Simulation summary

tetragonal Be2CdHgS4 [I-4, tetragonal] by WC (remark: doubtful: it includes the strain energy of another functional's geometry) -> E_f -0.75 eV per atom
tetragonal KRbAl2Si2 [P4mm, tetragonal] by mBEEF -> E_f -0.12 eV per atom
triclinic MgGa2Se3Te [P1, triclinic] by SCAN+rVV10 -> E_f -0.76 eV per atom
Ni2CuAl [Pmmm] by LAK -> E_f -0.29 eV per atom; vs experiment: Ni2CuAl (alloy, Pm-3m): formation enthalpy -155.6 kJ/mol (high-temperature direct reaction calorimetry)
orthorhombic La2CuGa [Pmm2, orthorhombic] by PBEsol -> E_f -0.33 eV per atom
orthorhombic Hg3CdSe2Te2 [Pmm2, orthorhombic] by r²SCAN -> E_f -0.32 eV per atom
cubic Sc4Sb3As [Pm-3m, cubic] by PBEsol -> E_f -1.04 eV per atom
LaRhGe [I41md] by r²SCAN -> E_f -0.97 eV per atom
tetragonal Au3Ag2 [I4/mmm, tetragonal] by PET-OMAD-S (machine-learned potential) -> E_f -0.04 eV per atom
MgMn5SSe5 [Cm] by SevenNet-0 (machine-learned potential) (remark: not the ground state) -> E_f -0.50 eV per atom
orthorhombic VWIrAu [Pmmm, orthorhombic] by r²SCAN -> E_f -0.04 eV per atom
rhombohedral InGa5AlAs7 [R3m, rhombohedral] by PBEsol -> E_f -0.30 eV per atom
Y3Ag2Ga [P4/mmm] by HSE06 -> E_f -0.47 eV per atom
HfMoC [P31m] by HSE06 (remark: doubtful: it includes the strain energy of another functional's geometry) -> E_f -0.48 eV per atom
tetragonal LaNbSe4 [I4_1/a, tetragonal] by TM -> E_f -1.12 eV per atom
tetragonal B5N4P [I-4, tetragonal] by PBEsol -> E_f -0.85 eV per atom